First-principles data

Task: estimate the revTPSS result for Fe₂CaSi₂ in I4/mmm.
Answer: theoretical band gap Eg 0.0 eV

Task: estimate the r2SCAN meta-GGA result for In₃Te₂ in P-3m1.
Answer: theoretical band gap Eg 0.0 eV

Q: What does HSE06 with spin-orbit coupling give for ordered SnTe₀.₅S₀.₅ in P2₁/m?
A: The theoretical band gap Eg is 0.7 eV.

Q: What does an optimally tuned hybrid with spin-orbit coupling give for BeSnP2 in I-42d?
A: The theoretical band gap Eg is 1.6 eV.

Q: What does r²SCANh give for Ba4SrO5 in R-3m?
A: The theoretical band gap Eg is 3.3 eV.

Q: What does HSE06 hybrid DFT give for DyICl₂ in C2/m (remark: 4f levels left out)?
A: The theoretical band gap Eg is 4.4 eV.

Task: estimate the r²SCAN+rVV10 result for In₂Cu₂La in P2₁/m (nonmagnetic calculation).
Answer: theoretical band gap Eg 0.0 eV

Task: estimate the HSE06 hybrid DFT result for HfTeO₅ in C2/c.
Answer: theoretical band gap Eg 4.0 eV

Q: What does HSE06 hybrid DFT give for Be₃MgTe₄ in P-43m?
A: The theoretical band gap Eg is 2.9 eV.

Task: estimate the HSE06 hybrid DFT result for CaCd3O4 in Cmmm.
Answer: theoretical band gap Eg 1.6 eV

Task: estimate the HSE06 hybrid DFT result for SnPb₃Te₄ in P4/mmm (remark: without spin-orbit coupling).
Answer: theoretical band gap Eg 0.7 eV

Task: estimate the r2SCAN meta-GGA result for ZrSb in P213.
Answer: theoretical band gap Eg 0.0 eV

Task: estimate the HSE06 hybrid DFT result for orthorhombic BeSiN₂.
Answer: theoretical band gap Eg 6.5 eV

Q: What does DD-r²SCANH with spin-orbit coupling give for Na2Ga2GeS6 in Fdd2?
A: The theoretical band gap Eg is 4.7 eV.
Measurements on it find a band gap of 3.1 eV.

Q: What does r2SCAN meta-GGA give for Hf₇Ca₂O₁₆ in R-3?
A: The theoretical band gap Eg is 4.9 eV.

Task: estimate the r2SCAN meta-GGA result for Sc₂CaS₄ in Pnma.
Answer: theoretical band gap Eg 1.6 eV

Task: estimate the HSE06 hybrid DFT result for Rb2SnP2 in Ibam.
Answer: theoretical band gap Eg 2.1 eV

Q: What does HSE06 hybrid DFT give for Nd₅O₁₀Te₂Cl₃ in C2/m (remark: 4f levels left out)?
A: The theoretical band gap Eg is 4.7 eV.

Q: What does DD-r²SCANH give for KTbSe4 in P4/nbm (remark: 4f levels left out)?
A: The theoretical band gap Eg is 1.6 eV.
In the lab, KTbSe4 (P4/nbm) shows a band gap of 1.65 eV (UV-vis reflectance).

Q: What does HSE06 hybrid DFT give for Hg2CdTeSe2 in I-4m2 (remark: without spin-orbit coupling)?
A: The theoretical band gap Eg is 0.2 eV.

Task: estimate the HSE06 hybrid DFT result for SnSe₂ in P2₁/c.
Answer: theoretical band gap Eg 2.3 eV
Experimentally, SnSe2 (P-3m1) has a band gap of 1.0 eV.

Task: estimate the HSE06 hybrid DFT result for Bi(SeO3)Cl in P212121.
Answer: theoretical band gap Eg 4.6 eV

Q: What does HSE06 hybrid DFT give for LuYO₄ in P3m1?
A: The theoretical band gap Eg is 4.9 eV.

Task: estimate the HSE06 hybrid DFT result for Ti3GeO8 in I-42m.
Answer: theoretical band gap Eg 4.3 eV

Q: What does r²SCAN+rVV10 give for AlCdCuTe₃ in Cm?
A: The theoretical band gap Eg is 1.0 eV.

Q: What does HSE06 hybrid DFT give for Ga₂Sr₄O₇ in P2₁/c?
A: The theoretical band gap Eg is 4.8 eV.

Task: estimate the HSE06+D3 result for Li₂CsBS₃ in Pnma.
Answer: theoretical band gap Eg 4.1 eV

Q: What does HSE06 hybrid DFT give for Be₂HgSe₃ in Cc?
A: The theoretical band gap Eg is 2.6 eV.

Task: estimate the DD-r²SCANH with spin-orbit coupling result for ordered InAs₀.₂₅P₀.₇₅ in P-43m.
Answer: theoretical band gap Eg 1.2 eV

Task: estimate the DD-r²SCANH with spin-orbit coupling result for MgCd7O8 in P3m1.
Answer: theoretical band gap Eg 1.8 eV

Q: What does HSE06 hybrid DFT give for HgMg₂F₆ in P-31m?
A: The theoretical band gap Eg is 5.0 eV.

Q: What does HSE06 hybrid DFT give for CrInF₆ in R-3?
A: The theoretical band gap Eg is 5.0 eV.